Simulation summary

Q: What does r²SCAN give for La₂ZrO₂N₂ (I4/mmm)?
A: The magnetic moment is 0.00 μB per atom.

Task: estimate the HSE06 result for AuTeCl (P3̄).
Answer: calculated Eg 1.33 eV

Q: What does r2SCAN+U give for MnPa₂O₆ (I4/mmm)?
A: The magnetic moment is 0.00 μB per atom.

Q: What does r²SCAN give for Tl₃ScF₆ (Cc)?
A: The magnetic moment is 0.00 μB per atom.

Task: estimate the HSE06 result for Cs4I3Cl (P4/mmm).
Answer: calculated lowest direct bandgap 5.01 eV

Task: estimate the PBEsol+DMFT at 600 K result for hematite (diiron trioxide) (double counting: following, kelvin: 600).
Answer: magnetic-ion character at the poorer band edge in DMFT, set to 0 if gapless or if a wide band determines the gap 43 %

Task: estimate the r²SCAN result for ThMn2B6 (Immm).
Answer: shear modulus 203 GPa and Young's modulus 464 GPa

Q: What does PBE give for YRh₂Sn (Fm3̄m)?
A: The V/N is 18.4 Å³ per atom.

Task: estimate the r²SCAN result for EuZr(BO₃)₂ (R3̄).
Answer: V/N 12.2 Å³ per atom

Task: estimate the PBE result for YIrPtSi2 (P4/nmm).
Answer: heat of formation -1.11 eV per atom

Q: What does r²SCAN give for AcPO₄ (P6₂22)?
A: The crystal density is 5.07 g/cm³, the ΔE vs. competing phases is 47 meV per atom and the cohesive energy is 6.33 eV per atom.

Q: What does r2SCAN+rVV10 give for caesium tetraiodoaluminate (CsAlI₄) (Pnma)?
A: The heat of formation is -1.16 eV per atom.

Q: What does HSEsol give for MgBe₄TeSe₄ (P2₁)?
A: The V/N is 19.3 Å³ per atom.

Q: What does r²SCAN give for lithium aluminum hexafluoride (Li₃AlF₆) (C2/m)?
A: The crystal density is 2.83 g/cm³, the ΔE vs. competing phases is 48 meV per atom and the cohesive energy is 4.79 eV per atom.

Task: estimate the HSE06 result for AcSiO₂N (Cmc2₁).
Answer: heat of formation -2.62 eV per atom

Task: estimate the r²SCAN result for ScCo₃B₂ (P6/mmm) (spin polarization neglected).
Answer: heat of formation -0.45 eV per atom

Q: What does HSE06, on the structure from r2SCAN give for BeMoN₂ (R3m)?
A: The high-frequency dielectric constant (HSE06) is 11.04.

Q: What does PBE give for LiVFeGe (F4̄3m)?
A: The crystal density is 6.61 g/cm³, the ΔE vs. competing phases is 7 meV per atom and the cohesive energy is 4.21 eV per atom.

Q: What does r2SCAN+rVV10 give for phosphoryl nitride (PON) (P1̄)?
A: The calculated Eg is 5.83 eV.

Q: What does r2SCAN+U give for Y₂CuFeO₆ (P2₁/c)?
A: The site magnetic moment (max.) is 3.80 μ_B, the net magnetization is 0.32 T and the energy gain of the FM state over the most stable alternative spin configuration is 98 meV per magnetic atom.

Q: What does r²SCAN give for MnCu₄In (F4̄3m)?
A: The site magnetic moment (max.) is 4.21 μ_B, the net magnetization is 0.59 T, the absolute DOS spin polarization at EF is 30 % and the energy gain of the FM state over the most stable alternative spin configuration is 68 meV per magnetic atom.
Measurements on MnCu4In (P63mc) find an ordered moment of 4.5 μB (for Mn, at 22 K, by neutron diffraction).

Task: estimate the r²SCAN result for Pt2MnGa (I4/mmm).
Answer: heat of formation -0.70 eV per atom

Task: estimate the r²SCAN result for Ni2CoSe4 (Fd-3m).
Answer: magnetic moment 0.08 μB per atom

Task: estimate the r²SCAN result for GdMg₈Ag (C2/m).
Answer: V/N 22.9 Å³ per atom